ordered CdSe0.6Te0.4 in Imm2, No. 44, biaxially strained by -1.6% in the (010) plane
functional: DD-r²SCANH+SOC
calculated smallest direct gap: 1.436 eV
observed: CdSe0.6Te0.4 (hexagonal, P63mc): band gap 1.55 eV (film, optical absorption)

HfTi2Fe3Al6 intermetallic in Imm2, No. 44
functional: HSE06
calculated band gap: 0.94 eV

Li2BaO2 in P-3m1
functional: LDA
mean electron mass: 0.75 m_e

ZrSc3Au4 in I4mm
functional: HSE06
volume: 20.2 Å³/atom

Na2RbSbSeS3 in Cm, No. 8
functional: PBEsol
static permittivity: 9.3

ordered Ga0.5Al0.5BP2 in Pm, No. 6
functional: r2SCAN
hole mass (harmonic mean over directions): 0.299 m_e

Ta4Nb4NiPd3 intermetallic in I4mm, No. 107, under 6 GPa
functional: r2SCAN
density of states within about 0.4 eV of the Fermi level: 0.729 states/eV per atom

cesium strontium tin chloride Cs2SrSnCl6 in Fm-3m, No. 225
functional: PBEsol
hole mass (harmonic mean over directions): 0.728 m_e

delafossite CuYO2 in R-3m, No. 166, biaxially strained by +1% in the (11-20) plane
functional: MACE-MPA-0 (machine-learned potential)
volume: 16.1 Å³/atom

TaHfMo4 intermetallic in P-3m1, No. 164
functional: PET-OMat-S (machine-learned potential)
bulk modulus: 205 GPa

Al2AsPSe8 in C2, No. 5
functional: LDA
energy of formation: -0.30 eV/atom

Cs3H2F in Immm, No. 71, biaxially strained by +1.5% in the (001) plane
functional: r2SCAN
static permittivity: 10.0

cesium strontium fluoride Cs2SrF4 in I4/mmm, No. 139, biaxially strained by -0.5% in the (001) plane
functional: HISS+SOC
remark: without LO-TO splitting
top optical phonon: 376 cm-1

LaRhNiZn intermetallic in R3m, No. 160
functional: PBEsol+DMFT
largest lasting moment of a d shell in the paramagnet: 0.087 μB
largest instantaneous moment of a d shell: 1.113 μB
mass enhancement of the quasiparticles: 1.204

ordered In0.25Ga0.75P0.75As0.25 in Amm2, No. 38, +1% strain along the [001] axis, no transverse cell relaxation
functional: B1WC
calculated smallest direct gap: 1.698 eV

Zn3BeSTe3 in R3m, No. 160
functional: HISS
mean electron mass: 0.23 m_e

yttrium copper sulfide YCuS2 in P3m1, No. 156, keeping the YCuSe2 lattice
functional: HSE06+BSE
refractive index at 589 nm with excitons: 2.959

cadmium scandium gold silicide CdScAu2Si2 in P-6m2, No. 187
functional: HSE06
calculated band gap: 0.00 eV

ScNi2Si2 in I4/mmm, on the lattice of EuNi2Si2
functional: HSE12s
calculated band gap: 0.00 eV

francium copper bromide Fr2CuBr5 in P4/mmm, No. 123
functional: PBEsol
density of states within about 0.2 eV of the Fermi level: 0.540 states/eV per atom
shear modulus (Hill average): 6.98 GPa
Young's modulus (Hill average): 17.45 GPa
elastic constant C11: 19.05 GPa
elastic constant C12: 4.36 GPa
elastic constant C13: 8.76 GPa

lanthanum yttrium gallium silicide LaYGa2Si2 in P-3m1, No. 164
functional: PBEsol
phonon-limited resistivity at 300 K: 26.0 μΩ cm

Cr3Sr2As2O2 in I-4m2, No. 119, under 12 GPa
functional: mBEEF
density of states within about 0.2 eV of the Fermi level: 0.222 states/eV per atom
spin polarisation near the Fermi level: 0.73 %
largest spin moment on one atom: 3.371 μB
observed: Cr3Sr2As2O2 (I4/mmm) at ambient pressure: ordered moment 3.34 μB (for Cr, neutron powder diffraction)

ordered Sr0.5Ca0.5SO4 in R-3, No. 148
functional: PBEsol
elastic Debye temperature: 391.9 K

VGeP in P4/nmm, No. 129
functional: HSE06
calculated band gap: 0.00 eV